Calculated properties

## SnZn2SiN4 [P2_1, #4]
r2SCAN+rVV10 results
net moment: 0.0 μB/atom

## AlIn2AsP2 [P2_1, #4]
r2SCAN+rVV10 results
net moment: 0.0 μB/atom

## BaSbO3 [Fm-3m, #225]
r2SCANh results
calculated least direct gap: 2.77 eV
density: 6.73 g/cm³
energy above competing phases: 82 meV/atom
experiment: smallest direct gap 2.54 eV (breathing-distorted cubic perovskite, powder, 300 K, diffuse reflectance spectroscopy)

## CsAu (caesium auride) [P6_3/mmc, #194], (21-30) surface
r2SCAN results
surface energy: 0.1 J/m2

## SnIrNiMnV4 [Pmmm, #47]
r2SCAN results
net moment: 0.3 μB/atom

## BaTa5Ni3 [C2/m]
r2SCAN results
remark: the magnetic order is undecided
largest atomic moment: 0.14 μB
magnetisation: 0.00 T
size of the spin polarisation at Fermi level: 2 %

## InAu3Rb2(100) surface [Pmma, #51]
r2SCAN results
work function: 3.1 eV

## Cd6Tl3CsTe8(01-11) surface [P-3m1, #164]
r2SCAN+rVV10 results
surface energy: 0.3 J/m2

## Ni2GaAlS5 [P3m1]
r2SCAN+rVV10 results
volume: 18 Å³/atom

## In2Pt5Ni [I4/mmm, #139]
r2SCAN results
net moment: 0.2 μB/atom

## Cu2MnHfS4 [P21/c]
r2SCAN+rVV10 results
density: 5.76 g/cm³
energy above competing phases: 11 meV/atom
cohesive energy: 4.87 eV/atom

## PdF2 [P21/c], no spin
r2SCAN+U results
volume: 15 Å³/atom
experiment: PdF2 (P42/mnm): volume 13.64 Å³/atom (diffraction)

## Na2Mn(SO4)2 [C2/c]
a test of r2SCAN+U's magnetic order (no splitting calculated) results
mean altermagnetic splitting in HSE06: 0.000 eV

## BaSr3Ag4Bi4 [C2/m], (20-1) surface
r2SCAN+rVV10 results
ionization energy: 2.7 eV

## Cu4Sc4O9 [P21/m]
r2SCAN+U results
calculated band gap: 0.8 eV

## MoLa2CaO6 [P2_1/c, #14]
r2SCAN results
volume: 14 Å³/atom